Crystal  Space group  System  Functional  Result  experiment
ordered Sn0.5Ge0.25Si0.25  Pmm2, #25  -1% biaxial strain in the (001) plane  LDA  volume 26.6 Å³/atom  -
TiRu2NbO8  Cmmm  -  r²SCAN  volume 10.9 Å³/atom  -
Cd2 Hg1 Te3  I-4m2, #119  -  revPBE  volume 37.7 Å³/atom  -
monoclinic CoAs2  -  +3% shear strain between [010] and [001]  MACE-MPA-0 (machine-learned potential)  energy relative to the unstrained cell 5.005 meV/atom; shear stress 3.391 GPa  -
Al3 Cu1 In2 O8  Cm, #8  -  SevenNet-l3i5 (machine-learned potential)  shear modulus (Hill average) 51.87 GPa; Young's modulus (Hill average) 139.2 GPa; Poisson's ratio (Hill average) 0.342; longitudinal speed of sound in a polycrystal 6.422 km/s; transverse speed of sound in a polycrystal 3.149 km/s; elastic Debye temperature 468.0 K  -
ordered GaSe0.25S0.75  P3m1, #156  -  HSE06@PBE  calculated band gap 2.10 eV  -
Bi1 Li2 Nb1 O6  R3, #146  -  MACE-MPA-0 (machine-learned potential)  bulk modulus 75 GPa  -
F1 Nb1 O2  Amm2, #38  -  PBE0  calculated smallest direct gap 4.281 eV  F1 Nb1 O2 (alloy, Pm-3m): band gap = 3.29 eV (UV-vis diffuse reflectance)
ordered In0.75Ga0.25Se0.75S0.25  -  isolated sheet, -1.5% biaxial strain in its plane  LDA  electron effective mass 0.20 m_e  -
CrCoSeTe  P3m1  -  MACE-MPA-0 (machine-learned potential)  formation energy -0.12 eV/atom  -
Cu1 Ga1 O8 W2  P2, #3  -  CHGNet 0.3.0 (machine-learned potential)  bulk modulus 133 GPa  -
Bi1 Lu1 Ni1  F-43m, #216  on the lattice of LuNiSb  r²SCAN  calculated smallest direct gap 0.992 eV  -